{"compound": "diniobium pentoxide", "space_group": "Pmm2", "system": "(010) biaxial strain, ε = -1%", "experiment": "unstrained Nb2O5 (phase not stated): band gap 3.4 eV (approximate)", "method": "LDA", "calculated band gap [eV]": 1.18}
{"compound": "LaAl3O6", "space_group": "P3m1", "method": "PBE", "remark": "doubtful: it includes the strain energy of another functional's geometry", "ΔH_f [eV per atom]": -2.55}
{"compound": "3R graphite (carbon)", "system": "initial symmetry R-3m, configuration 1", "experiment": "C (diamond, Fd-3m): bulk modulus 442 GPa", "method": "LDA", "compression modulus [GPa]": 173}
{"compound": "InGa3P4 (indium gallium phosphide)", "space_group": "P3m1", "method": "PBE", "crystal density [g/cm3]": 4.184, "mean distance to the closest neighbouring atom [Å]": 2.408, "a [Å]": 3.960, "c lattice constant [Å]": 13.09, "mean distance d_avg of the 4 nearest atoms from the P site [Å]": 2.436}
{"compound": "GdRh", "space_group": "Pm-3m", "system": "at 4 GPa", "method": "PBE", "remark": "doubtful", "density of states within about 0.2 eV of the Fermi energy [states/eV per atom]": 0.615, "mean Fermi speed [10⁵ m/s]": 4.346}
{"compound": "LiNbO2", "space_group": "P63/mmc", "system": "+2% biaxial strain in the (0001) plane", "experiment": "unstrained LiNbO2 (P63/mmc): a = 2.9, c = 10.46 Å (experimental value quoted from earlier work)", "method": "PBEsol", "a [Å]": 2.949, "c lattice constant [Å]": 10.32, "crystal density [g/cm3]": 5.633, "mean distance to the closest neighbouring atom [Å]": 2.133, "shortest center-to-vertex distance in the Li coordination polyhedron [Å]": 2.131, "largest Li–ligand distance in the first coordination shell [Å]": 2.131}
{"compound": "Cu2InGaO4 (copper indium gallium oxide)", "space_group": "P-3m1", "system": "+2% [0001] uniaxial strain", "method": "PBEsol", "volume per atom [Å^3/atom]": 12.4}
{"compound": "Ba3GeSe4", "space_group": "P4/mmm", "system": "on the lattice of Pb3GeSe4", "method": "r2SCAN", "mean distance to the closest neighbouring atom [Å]": 2.928, "mean distance d_avg of the 6 nearest atoms from the Ba site [Å]": 3.057}
{"compound": "xenotime-type scandium(III) phosphate", "system": "-1.5% [110] uniaxial strain", "method": "PBE", "directionally averaged hole effective mass (harmonic mean) [mₑ]": 2.436}
{"compound": "ZnZrSb2 (zinc zirconium antimonide)", "space_group": "R3m", "method": "PET-OMAD-S (machine-learned potential)", "remark": "without LO-TO splitting", "highest Γ-point phonon frequency [1/cm]": 220}
{"compound": "IrRhPt6", "space_group": "P-6m2", "method": "vdW-DF2", "remark": "doubtful: it includes the strain energy of another functional's geometry", "ΔH_f [eV per atom]": 0.26}
{"compound": "Sr2ZrTiO6", "space_group": "P4/mmm", "method": "PBE", "ΔH_f [eV per atom]": -3.20}
{"compound": "ZnSiN2", "space_group": "P3m1", "system": "+1.5% biaxial strain in the (0001) plane, other dimensions held", "method": "PET-OMat-S (machine-learned potential)", "energy relative to the unstrained structure [meV/atom]": 5.846, "mean in-plane stress σ_∥ (positive = tensile) [GPa]": 5.625}
{"compound": "V4AlN3 (vanadium aluminum nitride)", "space_group": "P63/mmc", "system": "fixed Cr4AlN3 cell", "method": "PBEsol", "density of states within about 0.4 eV of the Fermi energy [states/eV per atom]": 0.756}
{"compound": "InGa5Sb6 (indium gallium antimonide)", "space_group": "R3", "method": "PBEsol", "crystal density [g/cm3]": 5.599, "mean distance to the closest neighbouring atom [Å]": 2.659, "a [Å]": 7.545, "c lattice constant [Å]": 21.55, "mean distance d_avg of the 4 nearest atoms from the Sb site [Å]": 2.678}
{"compound": "zinc monoselenide", "space_group": "P4/nmm", "system": "(001) biaxial strain, ε = -1.5%", "experiment": "unstrained ZnSe (F-43m): band gap 2.8 eV (bulk)", "method": "HSE06+D3(BJ)", "calculated smallest valence-to-conduction band gap at the same k-point [eV]": 2.624}